Calculations on ScAl2CNO in R-3m (uniaxial strain ε = -3% along [11-20]) with DFT-r2SCAN yield a volume of 11.0 Å³/atom.

Calculations on Al2Te3 in Cc (under 2 GPa) with r2SCAN+D3(BJ) yield a volume of 29.9 Å³/atom.

With BEEF-vdW, we obtain for La3Zn2Si in Cmmm a volume of 26.6 Å³/atom.

With DFT-PBEsol, we obtain for TiNb2Rh3 in P4/mmm a volume of 15.0 Å³/atom.

With HSEsol+SOC, we obtain for Ta3In in Pm-3n (at 6 GPa) a volume of 17.6 Å³/atom.

Calculations on Pt2Rh3Au4 in Fmm2 with BEEF-vdW yield a volume of 16.6 Å³/atom.

Calculations on Y2GeMoO8 in I-4 with DFT-HSE06 yield a volume of 11.9 Å³/atom.

Calculations on LaAu2Ga2 in I4/mmm with DFT-HSE06 yield a volume of 21.0 Å³/atom.

With HISS, we obtain for SrCu2Ga in C2/m a volume of 21.3 Å³/atom. Experiment gives SrCu2Ga (R-3m) a volume of 20.96 Å³/atom (diffraction).

Calculations on CaGeO2S in P4mm with DFT-PBEsol yield a volume of 14.7 Å³/atom.

With MACE-MPA-0+D3(BJ) (machine-learned potential), we obtain for SnGe in P3m1 (-0.75% (11-20) biaxial strain) a volume of 27.7 Å³/atom.

Calculations on Cu2AuIn in P4/mmm with SCAN+rVV10 yield a volume of 14.9 Å³/atom.

With HSEsol, we obtain for InGa4PAs4 in R3m a volume of 22.8 Å³/atom.

With rVV10, we obtain for alpha-As2Se3 (+2.25% (010) biaxial strain) a volume of 27.5 Å³/atom. Experimentally, unstrained As2Se3 (P21/c) has a volume of 25.62 Å³/atom (diffraction).

Calculations on MgGeTeO6 in P312 with DFT-PBEsol yield a volume of 10.9 Å³/atom.

With rVV10, we obtain for SnGe2S5Te in P1 a volume of 23.0 Å³/atom.